tetragonal iridium germanide Ir8Ge (I4/mmm, no. 139); DFT (LDA) (remark: doubtful: it includes the strain energy of another functional's geometry); formation energy from the elements: 0.1 eV/atom
triclinic rubidium chromium tin selenide RbCrSnSe4 (P1, no. 1), P1 order with 56% unlike pairs; DFT-PBEsol; formation energy from the elements: -0.7 eV/atom
tetragonal Ta-Hf compound TaHf6 (I4/mmm, no. 139); DFT-PBEsol; formation energy from the elements: 0.1 eV/atom
rhombohedral lead cadmium sulfide Pb3Cd2S5 (R3m, no. 160); r2SCAN+rVV10; formation energy from the elements: -0.7 eV/atom
tetragonal titanium niobium sulfide TiNbS (P4/nmm, no. 129); TPSS (remark: doubtful: it includes the strain energy of another functional's geometry); formation energy from the elements: -0.9 eV/atom
orthorhombic magnesium copper silver iodide MgCuAgI4 (Ama2, no. 40); MS2 (remark: doubtful: it includes the strain energy of another functional's geometry); formation energy from the elements: -0.6 eV/atom
trigonal Pb2Hg4SSe5 (P3m1, no. 156); DFT (LDA) (remark: doubtful: it includes the strain energy of another functional's geometry); formation energy from the elements: -0.2 eV/atom
monoclinic tungsten aluminum indium oxide W2AlInO8 (Cm, no. 8); LAK (remark: doubtful: it includes the strain energy of another functional's geometry); formation energy from the elements: -2.4 eV/atom
monoclinic silver iron iodide AgFeI4 (C2, no. 5); DFT-PBEsol; formation energy from the elements: -0.4 eV/atom
Ba2PtNiO6 (Fm-3m); mBEEF (remark: doubtful: it includes the strain energy of another functional's geometry); formation energy from the elements: -1.7 eV/atom
monoclinic ordered Ba0.5Sr0.5Sn2 (P2/m, no. 10); MACE-MPA-0 (machine-learned potential) (remark: doubtful: it relaxed to a cell whose proportions differ from the given one's by over 8%); formation energy from the elements: -0.6 eV/atom
tetragonal Ta-Pd-Cu compound Ta4PdCu (P4/mmm, no. 123); DFT-HSE06 (remark: doubtful: it includes the strain energy of another functional's geometry); formation energy from the elements: -0.1 eV/atom
hexagonal Nb-Cr-Pt compound NbCrPt6 (P-6m2, no. 187); DFT (LDA) (remark: doubtful: it includes the strain energy of another functional's geometry); formation energy from the elements: -0.4 eV/atom
orthorhombic molybdenum gallium oxide MoGaO4 (Cmmm, no. 65); DFT-PBEsol; formation energy from the elements: -2.0 eV/atom
Tm2PdPtP2 (P-4m2); DFT-PBEsol; formation energy from the elements: -0.9 eV/atom
tetragonal Pt-Ni-Ga compound Pt2NiGa (P4/mmm, no. 123); WC; formation energy from the elements: -0.4 eV/atom
Ti2Al3 (I4/mmm); PET-OMat-S (machine-learned potential); formation energy from the elements: -0.3 eV/atom
cubic Sc-Ag-Zn compound ScAgZn2 (Fm-3m, no. 225); DFT-PBEsol; formation energy from the elements: -0.3 eV/atom
tetragonal Sc-Co-Pd compound Sc5Co4Pd (P4/mmm, no. 123); BEEF-vdW (remark: doubtful: it includes the strain energy of another functional's geometry); formation energy from the elements: -0.5 eV/atom
YSc2InN4 (Cm); DFT-r2SCAN; formation energy from the elements: -1.6 eV/atom
monoclinic RbCN5O2 (Cc, no. 9); SevenNet-0 (machine-learned potential); formation energy from the elements: -0.2 eV/atom
tetragonal Ni-Pd-Co compound NiPd2Co (I4/mmm, no. 139); DFT-HSE06 (remark: doubtful: it includes the strain energy of another functional's geometry); formation energy from the elements: -0.2 eV/atom
trigonal hafnium tin platinum selenide HfSnPtSe6 (P3m1, no. 156); r2SCAN+D3(BJ); formation energy from the elements: -0.8 eV/atom
monoclinic yttrium palladium germanide Y2PdGe (P21/m, no. 11); DFT-r2SCAN; formation energy from the elements: -1.0 eV/atom
rhombohedral Au-In-Sn compound Au2InSn (R-3m, no. 166); RPA@r2SCAN (remark: doubtful: it includes the strain energy of another functional's geometry); formation energy from the elements: -0.1 eV/atom
orthorhombic Al2BiSbO8 (Immm, no. 71); DFT-r2SCAN; formation energy from the elements: -2.1 eV/atom
cubic Mg-Zr-Ru-Rh compound MgZrRuRh (P-43m, no. 215); BEEF-vdW (remark: doubtful: it includes the strain energy of another functional's geometry); formation energy from the elements: -0.6 eV/atom
tetragonal Fe-Pt compound Fe3Pt (P4/mmm, no. 123); PET-OMat-S (machine-learned potential); formation energy from the elements: -0.1 eV/atom
NbV2Ge (Ama2); DFT-PBEsol; formation energy from the elements: -0.3 eV/atom
PbV2O6 (Pmma); DFT-r2SCAN; formation energy from the elements: -2.2 eV/atom; vs experimental value: PbV2O6 (Pnma): formation enthalpy = -1842 kJ/mol (room-temperature solution calorimetry)
CdZn3O4 (R-3m); DFT-PBEsol; formation energy from the elements: -1.3 eV/atom
monoclinic molybdenum carbide Mo6C5 (C2/m, no. 12); DFT-PBEsol; formation energy from the elements: 0.0 eV/atom